Computed values

[SevenNet-l3i5 (machine-learned potential)] Ca2PtB in R3m: wavenumber of the lowest-lying optical phonon at the Brillouin zone centre (negative if imaginary) = 106.9 1/cm
[LDA] NiC₂N₂SeS in Cm: mean atomic volume = 15.3 Å³ per atom
[PBEsol] CoCuAl₂ in Cmme, lattice parameters set to IrCuAl₂ values (remark: doubtful): electron-phonon coupling parameter = 0.124, electron mean free path λ (300 K) = 56.33 nm
[r²SCAN] Pd₅Zn₂Cu in I4/mmm: e-ph resistivity at 300 K (I ∥ ab) = 8.593 μΩ·cm, 300 K lattice-scattering resistivity along c = 8.514 μΩ·cm, electron-phonon coupling parameter = 0.152, electron mean free path λ (300 K) = 20.31 nm
[SevenNet-l3i5 (machine-learned potential)] Zr₃Ti₃Mn₂CoPd₃ in Cmm2: polycrystalline transverse sound velocity = 1.905 km s⁻¹, Debye characteristic temperature from elastic data = 253.8 K
[r²SCAN] Lu₃Pd₆AgAu₂ in C2/m: formation energy from the elements = -0.87 eV per atom
[LDA] Rb₂LiInF₆ in Fm3̄m (remark: without LO-TO splitting): ω_max(Γ) = 515 1/cm
[vdW-DF] LuScTi₄Co₆ in I4/mmm, at 7.5 GPa: mean density of states in a window of roughly ±0.4 eV centred on EF = 0.976 states/eV per atom, spin polarization P close to the Fermi level = 4.19 %, maximum local spin moment = 0.455 Bohr magnetons
[WC] CsAg₂Cl₃ in Immm: computed minimum direct band gap = 2.315 eV
[MACE-MPA-0 (machine-learned potential)] Ti₄CO in P2/m: mean atomic volume = 12.6 Å³ per atom
[r²SCANh] Sn2Cd3SSe4 in Imm2: computed band gap Eg = 2.43 eV
[PBEsol] CaAgSb in P6₃mc: Voigt–Reuss–Hill shear modulus = 32.41 GPa, Young's modulus (Voigt–Reuss–Hill average) = 82.10 GPa, elastic stiffness constant C11 = 113.7 GPa, elastic stiffness constant C12 = 59.99 GPa, elastic stiffness constant C13 = 29.77 GPa, elastic stiffness constant C33 = 80.26 GPa
[HSE06] CdZn3Se4 in P-4m2: computed minimum direct band gap = 2.008 eV; vs experimental value: CdZn3Se4 (alloy, F-43m): band gap = 2.46 eV (film, 15 K, photoluminescence)
[PBEsol] CsKRb₂Li₄Te₄ in I4mm, (001) biaxial strain, ε = -0.75%: static k value = 8.6
[HSE06] SnSe in P3m1 (remark: doubtful: it includes the strain energy of another functional's geometry): formation energy from the elements = -0.35 eV per atom; vs experimental value: SnSe (Pnma): formation enthalpy = -91 kJ/mol (298 K, thermochemical tables)
[PBEsol] NiCuAl in Cmcm: Debye characteristic temperature from elastic data = 435.9 K